{"compound": "ThRhAs", "space_group": "No. 216", "method": "DFT-r2SCAN", "heat of formation [eV/atom]": -1.2}
{"compound": "Hg3Te2I2", "space_group": "I213", "method": "r²SCAN with spin-orbit coupling", "r2SCAN spin splitting at the valence band maximum [meV]": 41, "conduction-band-edge spin splitting calculated with r²SCAN [meV]": 1, "ΔE_valley (VBM, r2SCAN) [meV]": 41}
{"compound": "In2TiOBr4", "space_group": "P4mm", "method": "DFT-r2SCAN", "D_calc [g/cm^3]": 4.37, "ΔE vs. competing phases [meV/atom]": 63, "cohesion energy [eV/atom]": 3.60}
{"compound": "V6O13", "space_group": "No. 8", "method": "DFT-r2SCAN", "heat of formation [eV/atom]": -2.5, "measured": "V6O13 (C2/m): formation enthalpy -4420 kJ/mol (298 K)"}
{"compound": "Na2ZnSiO4", "space_group": "No. 7", "method": "DFT-HSE06", "heat of formation [eV/atom]": -2.2}
{"compound": "Cs2NaCrF6", "space_group": "No. 225", "method": "r²SCAN+U", "atomic volume [A^3/atom]": 16, "measured": "Cs2NaCrF6 (R-3m): volume 17.06 Å³/atom (diffraction)"}
{"compound": "SrU2O6", "space_group": "No. 71", "method": "DFT-r2SCAN", "remark": "the magnetic order is undecided", "maximum on-site magnetic moment [μB]": 0.91, "saturation magnetisation μ_0M_s [T]": 0.00, "FM stabilisation energy against the most favourable competing order [meV per magnetic atom]": -1}
{"compound": "Be28Al3C14N3", "space_group": "No. 44", "system": "compare: mixture", "method": "RPBE against the same mixture", "energy above the competing-phase mixture (RPBE) [meV/atom]": 31}
{"compound": "EuAl2H8", "space_group": "I-4", "method": "DFT-r2SCAN", "magnetic moment [μB per atom]": 0.6}
{"compound": "GdNiZnGa3", "space_group": "No. 63", "method": "r²SCAN+rVV10", "atomic volume [A^3/atom]": 16}
{"compound": "Bi2Te3", "space_group": "No. 12", "method": "r²SCAN+rVV10", "heat of formation [eV/atom]": -0.2, "measured": "Bi2Te3 (R-3m): formation enthalpy -77.4 kJ/mol (298 K)"}
{"compound": "LaNiBi2", "space_group": "No. 11", "method": "DFT-r2SCAN", "K0 [GPa]": 63}
{"compound": "LaPt2Si2", "space_group": "No. 129", "method": "DFT-r2SCAN", "D_calc [g/cm^3]": 10.62, "cohesion energy [eV/atom]": 6.11, "D(EF) [per eV per atom]": 0.49}
{"compound": "NaVMoO6", "space_group": "No. 8", "method": "r²SCAN+rVV10", "heat of formation [eV/atom]": -2.3}
{"compound": "KMnPdF5", "space_group": "No. 38", "method": "r²SCAN+U", "atomic volume [A^3/atom]": 15}
{"compound": "LaLu(BO3)2", "space_group": "No. 148", "method": "DFT-HSE06", "magnetic moment [μB per atom]": 0.0}
{"compound": "Ca2MnGe2", "space_group": "No. 63", "system": "double counting: fixed, kelvin: 600", "method": "PBEsol+DMFT at 600 K with a fixed double counting, paramagnetic", "calculated paramagnetic-phase band gap from dynamical mean-field theory [eV]": 0.0, "largest dynamically screened local magnetic moment along a single axis in the paramagnetic phase (DMFT) [μB]": 3.5, "largest DMFT instantaneous local moment m_inst along the spin quantisation axis [μB]": 3.63}
{"compound": "FeThI5Br", "space_group": "No. 12", "method": "r²SCAN+U", "heat of formation [eV/atom]": -1.1}
{"compound": "Sr2NiMnO6", "space_group": "No. 225", "method": "r²SCAN+U", "heat of formation [eV/atom]": -2.1}
{"compound": "CaSO4", "space_group": "P6222", "method": "DFT-r2SCAN", "magnetic moment [μB per atom]": 0.0}
{"compound": "LiFeO(AsO4)", "space_group": "P-1", "method": "r²SCAN+U", "D_calc [g/cm^3]": 4.25, "ΔE vs. competing phases [meV/atom]": 92}
{"compound": "Na4VO4Cl", "space_group": "P4/nmm", "method": "DFT-PBE", "D_calc [g/cm^3]": 2.41, "ΔE vs. competing phases [meV/atom]": 147, "cohesion energy [eV/atom]": 4.33}
{"compound": "Li2ZrN2", "space_group": "No. 164", "system": "gap: HSE06", "method": "the Bethe-Salpeter equation (on r²SCAN's bands)", "S1 exciton binding energy (BSE) [eV]": 0.219, "splitting between the lowest singlet and the lowest bright exciton [meV]": 11, "total oscillator strength f_tot of the first bright exciton [per nm³]": 3.07, "f_osc (first bright exciton, optimal polarization) [per nm³]": 4.6}
{"compound": "NaMg2PBr2", "space_group": "No. 166", "method": "r²SCAN+rVV10", "heat of formation [eV/atom]": -1.3}
{"compound": "Eu2AlVO6", "space_group": "No. 225", "method": "DFT-r2SCAN", "maximum on-site magnetic moment [μB]": 6.51, "saturation magnetisation μ_0M_s [T]": 1.51, "Fermi-level spin polarization magnitude [%]": 100, "FM stabilisation energy against the most favourable competing order [meV per magnetic atom]": 20}
{"compound": "NiMnSe2", "space_group": "No. 164", "method": "DFT-r2SCAN", "D_calc [g/cm^3]": 6.33, "cohesion energy [eV/atom]": 3.87}
{"compound": "ordered Cs2Mg0.5Cd0.5Se2", "space_group": "No. 23", "method": "r²SCAN+rVV10", "heat of formation [eV/atom]": -1.4}
{"compound": "gamma-FeO(OH)", "space_group": "No. 36", "method": "DFT-PBE", "D_calc [g/cm^3]": 3.92, "ΔE vs. competing phases [meV/atom]": 56, "cohesion energy [eV/atom]": 4.49, "measured": "density 3.961 g/cm³ (lepidocrocite, X-ray)"}
{"compound": "RuP3", "space_group": "P-1", "system": "temperature: 900, doping: 20", "method": "r²SCAN's bands with HSE06's correction to the gap (with spin-orbit coupling)", "calculated band gap with SOC (negative for band overlap) [eV]": 1.96}
{"compound": "As2Te3", "space_group": "Cm", "method": "rev-vdW-DF2", "calculated smallest direct bandgap minus fundamental bandgap of an isolated layer [eV]": 0.05, "isolated-layer ionization energy IE (work function if metallic) [eV]": 5.18, "ΔE_vac across an isolated layer [eV]": 0.41, "calculated ΔEg (free-standing 1L − bulk) [eV]": 1.42, "total magnetic moment per area of an isolated single layer [μB per nm²]": 0}
{"compound": "EuYB2O6", "space_group": "Fm-3m", "method": "DFT-r2SCAN", "K0 [GPa]": 257}
{"compound": "CsTlMgSe2", "space_group": "I-4m2", "method": "HSEsol", "heat of formation [eV/atom]": -0.8}